We ran HSE12 on D019 Fe3Sn (space group P63/mmc) (-1% uniaxial strain along [1-100]) and found that its DOS within ~0.2 eV of EF is 0.267 states/eV per atom, its spin polarisation in the vicinity of the Fermi level is -18.53 % and its largest atomic spin magnetic moment is 3.164 Bohr magnetons. When unstrained Fe3Sn (P63/mmc) is measured, the ordered moment is 2.2 μB (for Fe, saturation magnetisation). When Ti3Al5 (space group Pmmm) is calculated with TM, the DOS within ~0.2 eV of EF is 0.575 states/eV per atom. When Sn2Ge3Si3 (space group Cmm2, orthorhombic) is calculated with LDA, the DOS within ~0.2 eV of EF is 0.033 states/eV per atom. We ran OFR2 on In3ZnBa (space group I-4m2, tetragonal) and found that its DOS within ~0.2 eV of EF is 0.367 states/eV per atom. When Nb5Fe (space group Cmmm) (on the lattice of V5Fe) is calculated with r²SCAN, the DOS within ~0.2 eV of EF is 0.553 states/eV per atom. When Ni2TiSi (space group Fm-3m, cubic) is calculated with HSE06, the DOS within ~0.2 eV of EF is 0.359 states/eV per atom, the mean Fermi speed is 4.467 10⁵ m/s, the VRH shear modulus G is 50.26 GPa, the VRH Young's modulus is 139.6 GPa, the elastic stiffness constant C11 is 233.1 GPa and the elastic stiffness constant C12 is 196.0 GPa. When MgGaZnTa (space group I-4m2, tetragonal) is calculated with HISS, the DOS within ~0.2 eV of EF is 0.696 states/eV per atom, the mean Fermi speed is 3.964 10⁵ m/s, the VRH shear modulus G is 59.33 GPa, the VRH Young's modulus is 151.6 GPa, the elastic stiffness constant C11 is 166.9 GPa and the elastic stiffness constant C12 is 76.05 GPa. When YNi2GeSb (space group I4mm) is calculated with r²SCAN, the DOS within ~0.2 eV of EF is 0.446 states/eV per atom. When Ga3ZnSr2 (space group Pmm2, orthorhombic) is calculated with SCAN, the DOS within ~0.2 eV of EF is 0.579 states/eV per atom. When HgPd7 (space group Fm-3m, cubic) is calculated with PBEsol, the DOS within ~0.2 eV of EF is 1.510 states/eV per atom, the VRH shear modulus G is 50.29 GPa, the VRH Young's modulus is 138.6 GPa, the elastic stiffness constant C11 is 227.4 GPa, the elastic stiffness constant C12 is 170.0 GPa and the elastic stiffness constant C44 is 73.22 GPa. When IrZr2 (space group I4/mcm, tetragonal) is calculated with GAM, the DOS within ~0.2 eV of EF is 1.474 states/eV per atom. We ran LDA on ZrZnGa2 (space group P4/mmm) and found that its DOS within ~0.2 eV of EF is 0.277 states/eV per atom and its mean Fermi speed is 8.106 10⁵ m/s. When MoW2Si (space group Ama2, orthorhombic) is calculated with HSEsol (remark: doubtful), the DOS within ~0.2 eV of EF is 0.313 states/eV per atom. We ran MS2 on InPtZr (space group F-43m, cubic) and found that its DOS within ~0.2 eV of EF is 1.919 states/eV per atom and its mean Fermi speed is 1.610 10⁵ m/s. We ran HISS on Ag3BiSe4 (space group C2/m) and found that its DOS within ~0.2 eV of EF is 0.261 states/eV per atom. When Al4Ag (space group R-3m, rhombohedral) is calculated with LDA, the DOS within ~0.2 eV of EF is 0.313 states/eV per atom.